Simulation summary

Br1 F3 K4 (Pmmm) was studied in DFT-r2SCAN, where its volume equals 23.7 Å³/atom.
Hg1 Mg2 S1 Te4 Zn2 (P1) was studied in DFT-r2SCAN, where its volume equals 29.5 Å³/atom.
Within PET-OMAD-S (machine-learned potential), Ir1 Li1 Sn1 Zr1 (P4/nmm) is found to have a volume of 17.2 Å³/atom.
Within PET-OMat-S (machine-learned potential), Ba1 Cu2 P2 (P4/nmm) is found to have a volume of 18.4 Å³/atom.
Within DFT-PBEsol, Ag2 Ge1 S1 Se2 (Cmc2₁) (+1.2% biaxial strain in the (001) plane) is found to have a volume of 23.9 Å³/atom.
Within DFT-HSE06, TaW5Ti (Fmm2) is found to have a volume of 16.1 Å³/atom.
In2 Rh1 (Fm3̄m) was studied in DFT-r2SCAN, where its volume equals 21.0 Å³/atom.
Ag1 Al1 Cu2 Ni12 (P1̄) (+3% biaxial strain in the (010) plane) was studied in DFT-PBEsol, where its volume equals 11.3 Å³/atom.
O4 Ru1 (C2/c) was studied in PET-OMat-S+D3(BJ) (machine-learned potential), where its volume equals 15.7 Å³/atom.
Within DFT-r2SCAN, Ag1 Na1 Sc2 Te4 (Ima2) is found to have a volume of 27.9 Å³/atom.
Within r2SCAN-L, MoPt3Cu2 (P4/mmm) (+0.5% biaxial strain in the (001) plane) is found to have a volume of 14.4 Å³/atom.
Cd5 Hg2 Se7 (R3m) was studied in DFT-PBEsol, where its volume equals 28.5 Å³/atom.
Measurements on Mn3 Si1 (Fm-3m) find a volume of 11.71 Å³/atom (diffraction). Mn3 Si1 (Fm3̄m) was studied in MACE-MPA-0 (machine-learned potential), where its volume equals 10.9 Å³/atom.
FeCoNi4 (P21/m) was studied in EAM (force field), where its volume equals 11.1 Å³/atom.
Within DFT-PBEsol, Ba2 Ca1 O6 Ta1 (C2/m) (-1% biaxial strain in the (001) plane) is found to have a volume of 14.9 Å³/atom.
Within DFT-HSE06, La2 Sn3 Zn5 (P4̄m2) is found to have a volume of 23.1 Å³/atom.
In experiments on CoB (Pnma), the volume is 7.86 Å³/atom (diffraction). CoB (P-6m2) was studied in SCAN, where its volume equals 8.1 Å³/atom.
Within DFT-r2SCAN, Al4 As3 N1 (Amm2) (at 4 GPa) is found to have a volume of 18.4 Å³/atom.
Nb3 Ru1 (Pm3̄n) (-0.5% uniaxial strain along [111]) was studied in DFT-HSE06, where its volume equals 16.7 Å³/atom.
Within DFT (LDA), YAuO2 (P63/mmc) is found to have a volume of 15.8 Å³/atom.
As measured, Fe3 Pt1 (Pm-3m) has a volume of 14.49 Å³/atom (diffraction). Fe3 Pt1 (P4/mmm) was studied in MEAM (force field), where its volume equals 12.4 Å³/atom.
Ca3 Cu3 Ga6 Si1 Sn2 (C2) was studied in PET-OMat-S (machine-learned potential), where its volume equals 20.2 Å³/atom.
Hf4 Mo1 N3 (P6₃/mmc) was studied in MACE-MPA-0 (machine-learned potential), where its volume equals 13.5 Å³/atom.
S4 Se2 V1 Zr2 (P3m1) (at 6 GPa) was studied in r2SCAN+D3(BJ), where its volume equals 19.9 Å³/atom.
Pb5 Se7 Sn1 Zn1 (R3m) (at 6 GPa) was studied in DFT-PBEsol, where its volume equals 24.3 Å³/atom.
Within DFT-r2SCAN, Ti2Pd3NiGe3 (Amm2) (+3% biaxial strain in the (001) plane) is found to have a volume of 15.6 Å³/atom.
Within DFT (LDA), ordered TiSi₀.₅Ge₀.₅ (Pmmm) is found to have a volume of 14.5 Å³/atom.
Within DFT-r2SCAN, Ba1 O6 Pb1 Ti2 (Cm) is found to have a volume of 12.8 Å³/atom.
Ge3 O8 Zr1 (P4̄2m) was studied in DFT-PBEsol, where its volume equals 10.0 Å³/atom.
Sr2CaGa2As4 (C2/m) was studied in DFT-PBEsol, where its volume equals 24.5 Å³/atom.
Within SevenNet-l3i5 (machine-learned potential), RbK2P (P4/mmm) (P4/mmm order with 33% unlike pairs) is found to have a volume of 48.0 Å³/atom.
Nb1 Ru3 Ti1 W1 (P4mm) was studied in DFT-PBEsol, where its volume equals 14.7 Å³/atom.